According to GGA-PBEsol, CdS (P63/mmc, #194) (+1% strain applied along the [11-20] axis) (remark: doubtful) has a mean high-frequency relative permittivity of 9.912 and a zero-frequency electronic refractive index (directional average) of 3.148. When unstrained CdS (P63mc) is measured, the electronic permittivity is 5.26. When unstrained CdS (phase not stated) is measured, the refractive index is 2.5 (average over directions).

At the PET-OMAD-S (machine-learned potential) level, V2SeS (Pmmn, #59) ((010)-plane biaxial strain: +1.6%) shows a volume per atom of 14.3 Å^3/atom.

At the GGA-PBEsol level, BeCd2HgSe4 (Pmm2, #25) (remark: without LO-TO splitting) shows a highest optical phonon frequency at Γ of 472 cm⁻¹.

At the GGA-PBEsol level, MgCdZnTe3 (P3m1, #156) shows a bulk modulus K of 41 GPa.

According to PBEsol+D3(BJ), SiGe2N4 (I-42d, #122) ((001)-plane biaxial strain: -1.5%) has a mean high-frequency relative permittivity of 5.320, a zero-frequency electronic refractive index (directional average) of 2.307 and an extraordinary minus ordinary refractive index of 0.021.

According to GGA-PBEsol, B3 HfN has an E_f of -1.62 eV atom⁻¹. When HfN (cubic, Fm-3m) is measured, the formation enthalpy is -369 kJ/mol (298 K).

According to AM05, Ta3Ti2C5 (C2/m) (+1.5% uniaxial strain along [010], other dimensions held) has a density of states N(E) averaged over approximately E_F ± 0.2 eV of 0.308 states/eV per atom.

At the MACE-MPA-0 (machine-learned potential) level, gamma-TeO2 (P212121, #19) ((001)-plane biaxial strain: -1.5%) shows an energy relative to the unstrained structure of 1.172 meV atom⁻¹ and a mean in-plane stress σ_∥ (positive = tensile) of -0.746 GPa.

According to GGA-PBE, BaMgSe2 (R-3m, #166) (under an applied pressure of 2 GPa) (remark: without LO-TO splitting) has a highest optical phonon frequency at Γ of 237 cm⁻¹.

At the GGA-PBEsol level, PtNi3Si8 (Cmmm) shows an E_f of -0.44 eV atom⁻¹.

According to GGA-PBE, CaCoNiP2 (I-4m2, #119) (+1.2% strain applied along the [001] axis) has a magnetic moment of 0.17 Bohr magnetons per atom.

According to GW (G0W0@PBE), Si3Ge2Sn (P3m1) (+1% biaxial strain in the (0001) plane) has a calculated band-gap energy of 0.49 eV.

According to r²SCAN, Ba2BiNbO6 (P4/mmm) (at 16 GPa) (remark: doubtful) has a density of states N(E) averaged over approximately E_F ± 0.2 eV of 0.133 states/eV per atom.

According to r²SCAN, cubic perovskite RbSnI3 has a G_Hill of 8.14 GPa, an isotropic Young's modulus in the Voigt–Reuss–Hill (VRH) scheme of 21.11 GPa, an elastic modulus C11 of 41.88 GPa, an elastic modulus C12 of 4.96 GPa and an elastic modulus C44 of 4.36 GPa.

According to GGA-PBEsol, Pt3NiSi4 (Cmc21, #36) (ε_biax = -3% in the (001) plane, all other strains zero) has a nearest-neighbor distance averaged over all atoms of 2.329 angstrom, a d_min(Ni–first shell) of 2.297 angstrom and a maximum first-shell bond length around nickel of 2.841 angstrom.

At the PBE+D3(BJ) level, wurtzite GaAs (at the lattice parameters of AlAs) shows a calculated minimum direct energy gap of 0.514 eV. Measurements on unstrained GaAs (sphalerite, F-43m) find a band gap of 1.43 eV (at Γ).

According to GGA-PBE, HfNb3Si4 (Pm, #6) (-1.2% strain applied along the [100] axis) has a density of states N(E) averaged over approximately E_F ± 0.2 eV of 0.534 states/eV per atom, an energy relative to the unstrained structure of 2.095 meV atom⁻¹ and an axial stress under uniaxial loading (tensile positive) of -3.474 GPa.

According to GGA-PBE, Pd8PI (P-4, #81) has an E_f of -0.17 eV atom⁻¹.

At the PET-OMat-S (machine-learned potential) level, Pt2PdCoSi4 (Pm, #6) (remark: without LO-TO splitting) shows a highest optical phonon frequency at Γ of 422 cm⁻¹.

According to DFT-LDA, YScSi2O7 (C2, #5) ((001)-plane biaxial strain: -0.75%) has a conduction-band effective mass of 1.90 m_0.

At the SevenNet-l3i5 (machine-learned potential) level, HfMoCSi (R3m) shows a volume per atom of 14.4 Å^3/atom.

At the GGA-PBEsol level, In3GaP4 (Cm, #8) shows a calculated minimum direct energy gap of 0.424 eV. Experiment gives In0.75Ga0.25P (P63mc) a band gap of 1.6 eV (nanostructure, 10 K, photoluminescence assigned to band-to-band emission).

At the rVV10 level, Al4B4N7As (Pm, #6) shows a density of states N(E) averaged over approximately E_F ± 0.4 eV of 0.060 states/eV per atom.

According to PBE+U, Fe2NiAs2O8 (P21/c, #14) has a volume per atom of 12.7 Å^3/atom.